## Hf3ZrO8 (space group I-42m, no. 121), [001] axis strained uniaxially by +2%
DFT-PBEsol results
strain averaged over the two transverse directions: -0.206 %

## A15 V3Si (space group Pm-3n)
PET-MAD-S 1.6 (machine-learned potential) results
lowest optical-branch frequency at the BZ center (negative for an imaginary mode): 173.3 cm^-1

## Hf4SO7 (space group P1, no. 1), [010] axis strained uniaxially by +1%
SevenNet-l3i5 (machine-learned potential) results
V/N: 12.3 Å3/atom

## Co3RuSiGe (space group Pm)
DFT-PBE results
magnetic moment per atom: 0.13 μB per atom

## Ta3W2C5 (space group I4/mmm)
PET-OMAD-S (machine-learned potential) results
shear modulus (VRH average): 148.2 GPa
Young's modulus E in the Hill approximation: 386.2 GPa
C11: 526.6 GPa
C12: 298.9 GPa
C13: 173.6 GPa
C33: 597.2 GPa

## HfPtS4 (space group P2/m)
HSE06@PBE results
calculated direct gap E_g,dir: 1.779 eV

## RbNaHI (space group P4mm, no. 99), [001] axis strained uniaxially by +2%
DFT-PBE results
static dielectric constant ε_0: 8.2

## Ga2AlSb3 (space group Cm, no. 8), ordered variant in Imm2
DFT-r2SCAN results
V/N: 29.1 Å3/atom

## nickel oxide (NiO), atomically thin sheet
DFT (LDA) results
electronic density of states near the Fermi level (within about 0.4 eV): 1.067 states/eV per atom
spin polarization near the Fermi level: -29.38 %
max. atomic spin moment m_s: 0.606 μ_B
highest Γ-point phonon frequency of the simulation cell: 629.2 cm^-1

## strontium zirconate (SrZrO3) (space group Cmcm, no. 63), (001) in-plane biaxial strain of -1.5%
DFT-PBEsol results
lattice parameter a: 8.018 angstrom
unit cell dimension b: 8.115 angstrom
c lattice constant: 8.308 angstrom
density ρ: 5.575 g/cm3
⟨d_NN⟩: 2.171 angstrom
shortest Sr–neighbor distance in the first coordination shell: 2.464 angstrom
measured: unstrained SrZrO3 (Pnma): density = 5.48 g/cm³

## BVO4 (space group Cmmm)
GW (G0W0 from PBE) results
calculated direct gap E_g,dir: 0.859 eV

## MnCoPt4Al2 (space group R-3m)
PET-OMat-S (machine-learned potential) results
remark: without LO-TO splitting
highest-frequency Γ mode without LO–TO splitting: 261 cm^-1

## Sn3Pb2Si (space group P3m1, no. 156)
MACE-MPA-0 (machine-learned potential) results
remark: without LO-TO splitting
highest-frequency Γ mode without LO–TO splitting: 279 cm^-1

## bcc Fe (space group Im-3m), -1.2% uniaxial strain along [001]
DFT-PBEsol results
V/N: 10.8 Å3/atom
measured: unstrained Fe (Im-3m): volume = 11.73 Å³/atom (diffraction)

## CdBe4SSe4 (space group Imm2, no. 44)
DFT-PBEsol results
heat of formation: -0.76 eV per atom

## YVAs2 (space group P4/mmm), +1.5% biaxial strain in the (001) plane
DFT-PBEsol results
magnetic moment per atom: 0.00 μB per atom

## 4H-silicon carbide (space group P63mc, no. 186), (0001) in-plane biaxial strain of -1.6%
DFT-PBEsol results
V/N: 10.1 Å3/atom
measured: unstrained SiC (R3m): volume = 10.33 Å³/atom (diffraction)

## chromium thiophosphate (CrPS4), atomically thin sheet
DFT-PBE results
electron affinity χ: 4.96 eV

## Mg3SeTe2 (space group Imm2, no. 44)
DFT-PBEsol results
V/N: 30.8 Å3/atom

## LaYAlScO6 (space group R3)
DFT-PBE results
heat of formation: -3.23 eV per atom

## LaBi (space group Fm-3m)
DFT-PBE results
V/N: 36.9 Å3/atom

## hafnium disilicide (HfSi2) (space group Fddd, no. 70)
LAK results
electronic density of states near the Fermi level (within about 0.2 eV): 0.276 states/eV per atom

## AuCu3Sb4 (space group P2/m, no. 10)
PET-OMAD-S (machine-learned potential) results
bulk modulus K: 90 GPa

## ZrPCl (space group P3m1, no. 156)
HSE06@PBE results
calculated direct gap E_g,dir: 2.793 eV